formula, symmetry, system, method, remark, V/N [Å^3/atom], experiment
wurtzite CdS, P63mc, -, GGA-PBEsol, -, 24.8, volume = 25.12 Å³/atom (diffraction)
SrCa2Ag, "P4mm, #99", -, GGA-PBEsol, -, 34.5, -
half-Heusler MgCuSb, "F-43m, #216", -, GGA-PBEsol, -, 19.5, volume = 19.55 Å³/atom (diffraction)
Pd2NiRu5, "I4/mmm, #139", -, PET-OMat-S (machine-learned potential), -, 13.8, -
Sn3As2Se6, "P-3, #147", -, GGA-PBEsol, -, 27.3, -
RbHgInF6, "P312, #149", -, r²SCAN, -, 19.7, -
CaMgPd2O6, "Amm2, #38", -, mBEEF, -, 10.7, -
Ag2CdGeTe3Se, "Cm, #8", -, MACE-MPA-0 (machine-learned potential), -, 31.9, -
RbIrS2, R-3m, -, PET-MAD-S 1.6+D3(BJ) (machine-learned potential), -, 20.7, -
ZnCd2C3N6, "C2/m, #12", +2% biaxial strain in the (010) plane, PET-MAD-S 1.6 (machine-learned potential), -, 12.5, -
LaVO4, "I41/a, #88", -, CAM-B3LYP, -, 13.5, LaVO4 (P21/c): volume = 13.91 Å³/atom (diffraction)
TaAu5, "C2/m, #12", -1.5% biaxial strain in the (001) plane, r²SCAN, -, 17.5, -
Mg2TaAlB8, P6/mmm, -, r²SCAN+SOC, -, 9.1, -
SrBa, "Pm-3m, #221", -, r²SCAN+D3(BJ)+SOC, -, 59.3, -
CaCdYZn, "P4mm, #99", -, GGA-PBEsol, -, 24.3, -
black orthorhombic CsPbI3, -, -0.5% biaxial strain in the (001) plane, GGA-PBEsol, -, 43.5, "unstrained CsPbI3 (Pnma): volume = 44.39 Å³/atom (293 K, diffraction)"
HfZrNiS4, Cm, -, TPSSh, -, 19.0, -
rhombohedral graphite (C), "R-3m, #166", at 1 GPa, rev-vdW-DF2, -, 8.5, C (R-3m) at ambient pressure: volume = 8.74 Å³/atom (diffraction)
W8Al3B, "P422, #89", -, r²SCAN, -, 14.5, -
HfNi4Ga, "Cmmm, #65", -, HSEsol, -, 12.5, -
MgCrTeO6, P312, -, mBEEF, -, 10.9, -
LiFeSeS, "I212121, #24", -, HSE, not the ground state; doubtful, 19.4, -
TaNbMn2, "P4/mmm, #123", -, PET-OMat-S (machine-learned potential), -, 14.4, -
SrSiAs2, "I-42d, #122", -, TM, -, 24.6, -
WSTe, "P3m1, #156", -, DFT-LDA, -, 20.3, -
AuAg, "R-3m, #166", -, GGA-PBEsol, -, 16.8, -
Sn2GePb5, "Cmm2, #35", -, DFT-LDA, -, 34.1, -
rock-salt MgO, -, +1% uniaxial strain along [111], DFT-LDA, -, 9.2, "unstrained MgO (Fm-3m): volume = 9.33 Å³/atom (298 K, diffraction)"
Nb2CrZn, "P4/mmm, #123", -, HSE, -, 15.4, -
Sn5Ge2Si3, "Imm2, #44", -1.6% biaxial strain in the (100) plane, HISS, -, 26.5, -
TiAgZnGa, "P4mm, #99", -, HSE, -, 15.9, -
MoRu2, "Cmcm, #63", -, HSE, -, 13.9, -